## Ba2CaSnSe3S (Pm)
HSE06 results
remark: doubtful: it includes the strain energy of another functional's geometry
E_mix (ref. Ba2CaSnSe4 and Ba2CaSnS4, both P2/m): 2.523 meV atom⁻¹

## MgGeN2 (P63/mmc)
PBEsol+SOC results
calculated bandgap energy: 0.30 eV
measured: MgGeN2 (Pna21): band gap 4.28 eV (film, optical transmittance)

## BClBrI (P21/m), at 1 GPa
SCAN+rVV10 results
mean atomic volume: 28.9 Å3/atom

## strontium silver selenide (SrAg2Se2) (P-3m1)
r2SCAN+D4 results
mean atomic volume: 24.5 Å3/atom